crystal	space group	system	method	average κL at room temperature [W/(m·K)]	κl,avg (300 K, no isotope scattering) [W/(m·K)]	lab value
ordered LiMg0.75Zn0.25As	P-43m	-	r²SCAN	5.591	5.736	-
Mg3CdO4	Cmmm	at 10 GPa	PET-OMat-S (machine-learned potential)	11.11	11.52	-
half-Heusler VFeSb	-	-	PBEsol	25.32	25.57	thermal conductivity 13 W/(m K) (300 K)
Al2NP	Pmc21	at 4 GPa	PET-OMAD-S (machine-learned potential)	48.40	48.41	-